Computed values

| crystal | symmetry | system | method | theoretical bandgap [eV] | experimental value |
|---|---|---|---|---|---|
| ordered Ge$_{0.875}$Si$_{0.125}$ | Cm, #8 | sheared by +2.25% between the [100] and [010] axes | hybrid DFT (HSE06) | 0.74 | - |
| Pt | I4/mmm | - | HISS | 0.00 | Pt (Fm-3m): band gap 0 eV (a metal, no gap) |
| CuPd$_{2}$Sn | Fm$\bar{3}$m, #225 | - | r2SCAN-L | 0.00 | - |
| fluorite calcium fluoride | - | uniaxially strained by -2% along [110] | hybrid DFT (HSE06) | 9.48 | unstrained CaF2 (Fm-3m): band gap 12.0 eV (298 K) |
| Ga$_{5}$AlP$_{4}$As$_{2}$ | P3m1, #156 | - | SCAN | 0.69 | - |
| LiS$_{8}$ | C2/m, #12 | - | HSE06+D3(BJ) | 0.00 | - |
| ZnTi | P$\bar{6}$m2, #187 | - | hybrid DFT (HSE06) | 0.00 | - |
| AgAlC$_{4}$P$_{2}$N$_{2}$ | Cmm2, #35 | - | hybrid DFT (HSE06) | 4.26 | - |